First-principles data

Calculations on Sc2Co3Al (P6_3/mmc, #194) with r2SCAN+SOC yield a magnetic anisotropy energy density of 0.20 MJ/m³, a magnetic anisotropy ΔE of 0.037 meV per magnetic atom, an anisotropy field Ba of 1.1 T, a magnetic hardness parameter of 1.06 and an upper limit of the energy product of 45 kJ/m³. With DFT (r2SCAN), we obtain for Cu3MnSe4 (I-42m, #121) a universal anisotropy factor AU of 1.1. Calculations on Zr6IrZn5 (Cmmm, #65) with DFT (r2SCAN) yield an EFG tensor eigenvalue Vzz for Ir of 5.28 ×10²¹ V/m², an asymmetry parameter η of the Ir EFG tensor of 0.99, a modulus of the iridium nuclear quadrupole coupling e²Qq/h of 104 MHz and a frequency of the uppermost Ir NQR line of 60.0 MHz. With DFT (r2SCAN), we obtain for Mo5Mn (Cmmm, #65) a Curie point temperature of 536 K, a mean-field transition temperature TMF of 621 K and a Curie–Weiss temperature of 621 K. With r2SCAN+SOC, we obtain for Sc6FeIn2 (P-62m, #189) an orbital contribution to the Fe magnetic moment with spins oriented along the c axis of 0.047 Bohr magnetons and a mL(Fe) with spins along the a direction of 0.045 Bohr magnetons. Calculations on Cu2ZrSeS2 (C2/m, #12) with HSE06+SOC yield a S_undoped(600 K) of 96 μV K⁻¹ and a S_undoped(900 K) of 38 μV K⁻¹. Calculations on La2IrSn8 (P4/mmm, #123) with DFT (r2SCAN) yield a modulus of the iridium nuclear quadrupole coupling e²Qq/h of 95.5 MHz and a frequency of the uppermost Ir NQR line of 47.8 MHz. With r2SCAN with HSE06 band edges, we obtain for an Al_Ge center in AgAlGe2O6 (C2/c, #15) (remark: further charges may be stable) a (0/−) level relative to the valence band maximum of 1.33 eV and a (0/−) level's depth below the conduction band minimum of 1.91 eV. With DFT (r2SCAN), we obtain for Au on an AlGaAs2(001) substrate an interface energy per unit area of 0.48 J/m2. Calculations on AgIrO3 (P-1, #2) with DFT (r2SCAN) yield a density of states at the Fermi level with spin-orbit coupling of 0.30 per eV per atom. With r2SCAN+rVV10, we obtain for FrRb2Au3Sb2 (R-3m) an EFG tensor eigenvalue Vzz for Au of -44.7 ×10²¹ V/m², an asymmetry parameter η of the Au EFG tensor of 0.12, a modulus of the gold nuclear quadrupole coupling e²Qq/h of 591 MHz and a frequency of the uppermost Au NQR line of 296 MHz. Calculations on La6CP2 (P21/c) with r2SCAN+rVV10 yield a plasma frequency ωp of 1.12 eV, a root-mean-square Fermi velocity of 1.61 ×10⁵ m/s, a ρ·λ of 67.1 ×10⁻¹⁶ Ω m², a smallest intraband plasma frequency of 0.97 eV, a maximum Drude plasma frequency of 1.24 eV and an electrical resistivity times electron mean free path (ρ·λ) for transport along the best axis of 53.8 ×10⁻¹⁶ Ω m². Calculations on OsSb2 (Pnnm) with vdW-DF-cx yield a heat of formation of 0.0 eV atom⁻¹. Experiment gives it a formation enthalpy of -22.2 kJ/mol, or -0.0767 eV/atom (powder, high-temperature direct synthesis calorimetry). Calculations on LiSrBi (Pnma, #62) with HSE06+SOC yield a Seebeck coefficient along c at zero doping and T = 300 K of 520 μV K⁻¹, a Seebeck coefficient along c at zero doping and T = 600 K of 168 μV K⁻¹ and a Seebeck coefficient along c at zero doping and T = 900 K of 80 μV K⁻¹. Calculations on Fe6ZnInN2 (R-3m, #166) with r2SCAN+SOC yield a magnetic anisotropy energy density of 1.13 MJ/m³ and a magnetic anisotropy ΔE of 0.14 meV per magnetic atom. With DFT (r2SCAN), we obtain for the 189Os Mössbauer spectrum of K2Os(NO)(NO2)2Cl3 (P21/m) a nuclear quadrupole coupling constant of osmium of -3.46 mm/s, an EFG tensor eigenvalue Vzz for Os of -4.85 ×10²¹ V/m² and an asymmetry parameter η of the Os EFG tensor of 0.00. Calculations on Ti2PtGe2 (C2/m, #12) with DFT (r2SCAN) yield an EFG tensor eigenvalue Vzz for Pt of 12.9 ×10²¹ V/m² and an asymmetry parameter η of the Pt EFG tensor of 0.18. With r2SCAN+SOC, we obtain for Be4Te3Se (P-4m2) a S_undoped(900 K) of -142 μV K⁻¹. With r2SCAN+rVV10, we obtain for a vertical GeH/BiTeBr heterostructure of monolayers (remark: unreliable, as it has next to no gap) an interface dipole of 0.012 eV. With r2SCAN+SOC, we obtain for InCrSe2 (R3m) an orbital contribution to the In magnetic moment with spins oriented along the c axis of 0.007 Bohr magnetons, an orbital contribution to the Cr magnetic moment with spins oriented along the c axis of 0.004 Bohr magnetons and a mL(Cr) with spins along the a direction of -0.001 Bohr magnetons. Calculations on electrons as charge carriers in Ir4Si5 (P2_1/m, #11) with r2SCAN+SOC (remark: The undoped crystal's own electrons and holes change the coefficient by 10 μV/K or more up to 10²¹ per cm³ at 300 K, up to 10²¹ at 600 K and up to 10²¹ at 900 K, and the second set's often at heavier doping and lower temperature too. Those values hang on the overlap, and on giving electrons and holes the same relaxation time. HSE06 gives these bands no gap) yield an absolute Seebeck coefficient S(T = 900 K) at doping level N = 1e+18 cm⁻³ of -3 μV K⁻¹, an absolute Seebeck coefficient S(T = 900 K) at doping level N = 1e+19 cm⁻³ of -3 μV K⁻¹ and an absolute Seebeck coefficient S(T = 900 K) at doping level N = 1e+20 cm⁻³ of -3 μV K⁻¹. Calculations on Cu3TaTe4(100) (P-43m) on LaSF(001) (P4/nmm) with r2SCAN+rVV10 yield a work of interfacial separation of 0.66 J/m2 and an interface dipole of 0.04 eV. Calculations on Pm-3m TbHg(100) on Pnma CsPbBr3(010) with r2SCAN+rVV10 with HSE06 band edges (remark: this method failed a lab check: a barrier's change between two metals on one substrate; 4f levels left out) yield an n-type SBH of 0.13 eV. Calculations on CrB (Pnma, #62) with r2SCAN+SOC yield a magnetic anisotropy energy density of 0.27 MJ/m³ and a magnetic anisotropy ΔE of 0.028 meV per magnetic atom. With DFT (r2SCAN), we obtain for KLiBiF6 (P-31c) a shortest Li–F bond length of 2.05 Å, a shortest Bi–F bond length of 2.14 Å and a shortest K–F bond length of 2.67 Å. Calculations on FeRuO4 (I4_1md, #109) with r2SCAN+SOC yield an orbital contribution to the Fe magnetic moment with spins oriented along the c axis of 0.018 Bohr magnetons, an orbital contribution to the Ru magnetic moment with spins oriented along the c axis of -0.015 Bohr magnetons, a mL(Fe) with spins along the a direction of 0.017 Bohr magnetons and a mL(Ru) with spins along the a direction of -0.010 Bohr magnetons. With r2SCAN+rVV10 shifted to the HSE06 gap, we obtain for Rb2CuAuBr2Cl4 (I4/mmm, #139) a real refractive index (589 nm) of 1.41. With DFT (r2SCAN), we obtain for the 193Ir Mössbauer resonance in CrFe2Ir (I4/mmm, #139) a ΔEQ(Ir) of -2.37 mm/s, an EFG tensor eigenvalue Vzz for Ir of -15.4 ×10²¹ V/m² and an asymmetry parameter η of the Ir EFG tensor of 0.00. Calculations on the 197Au Mössbauer resonance in BaAuSb (P-6m2, #187) with r2SCAN+rVV10 yield a ΔEQ(Au) of 4.73 mm/s, an EFG tensor eigenvalue Vzz for Au of 44.6 ×10²¹ V/m² and an asymmetry parameter η of the Au EFG tensor of 0.00. Calculations on a Bi_Ba center in monoclinic Ba2BiSbO6 (at the defect's most favorable μ limit) with r2SCAN with HSE06 band edges (remark: further charges may be stable) yield an E_f(q = +1, EF = E_VBM) of -0.39 eV. Calculations on a Gd_Hg center in Hg2(AsO4)F (C2/c, #15) (8f position, fractional coordinates 0.05, 0.25, 0.49, with the compound's decomposition products as reservoirs) with r2SCAN with HSE06 band edges (remark: further charges may be stable) yield a formation energy with the Fermi level at midgap of 0.50 eV. With r2SCAN with HSE06 band edges, we obtain for a Sn_Hf center in ferroelectric orthorhombic HfO2 (at the defect's most favorable μ limit) (remark: further charges may be stable) a formation energy with the Fermi level at midgap of 0.53 eV.